Benchmark for CN3SO2F3 (P21/c)

Volume: calculated: r²SCAN+rVV10 13.48 Å³/atom | experiment: 14.50 Å³/atom (150 K, diffraction)